DFT results

tetragonal Sc$_{5}$SiTe$_{4}$ [No. 87] | PET-OMat-S (machine-learned potential) | mean atomic volume: 24.8 Å³/atom
TiOF [P41212] | DFT (PBEsol) | mean atomic volume: 11.3 Å³/atom
tetragonal CaIn$_{2}$Sb [No. 123] | DFT (PBEsol) | mean atomic volume: 25.7 Å³/atom
trigonal Pb$_{2}$S$_{6}$SnZn$_{3}$ [No. 156] | DFT (PBEsol) | mean atomic volume: 21.4 Å³/atom
MgZnC [P-43m] | DFT (PBEsol) | mean atomic volume: 12.0 Å³/atom
Rb2TiH5 [P4/mmm] | SevenNet-l3i5 (machine-learned potential) | mean atomic volume: 20.6 Å³/atom
Ru6PtNi2 [P-3m1], at 1.5 GPa | PET-OMat-S (machine-learned potential) | mean atomic volume: 13.4 Å³/atom
tetragonal FeTa$_{2}$W [No. 123], opposite spins on successive (100) layers | DFT (PBEsol) | mean atomic volume: 15.3 Å³/atom
Hf3Pt [Pm-3n] | SOGGA | mean atomic volume: 18.8 Å³/atom
monoclinic Ni$_{3}$Si$_{2}$Zr [No. 12] | DFT (PBEsol) | mean atomic volume: 12.8 Å³/atom
triclinic C$_{17}$H$_{22}$O$_{5}$S [No. 1], at a pressure of 6 GPa | HSE06+D3(BJ) (remark: doubtful: the cell isn't fully relaxed) | mean atomic volume: 7.1 Å³/atom; vs experimental value: C17H22O5S (P1) at ambient pressure: volume 9.11 Å³/atom (100 K, diffraction)
C4H12Cl6O4Ta2 [P-1] | HSE06+D3 | mean atomic volume: 13.9 Å³/atom
Nb5Ga2C3 [R-3m] | MACE-MPA-0 (machine-learned potential) | mean atomic volume: 14.1 Å³/atom
tetragonal Mo$_{2}$SiTaW$_{2}$ [No. 139] | DFT (PBEsol) | mean atomic volume: 15.3 Å³/atom
trigonal InSe$_{2}$ [No. 164] | r2SCAN meta-GGA | mean atomic volume: 24.3 Å³/atom
cubic Mg$_{6}$O$_{8}$Sn [No. 225], biaxially strained by -1.5% in the (001) plane | DFT (PBEsol) | mean atomic volume: 10.2 Å³/atom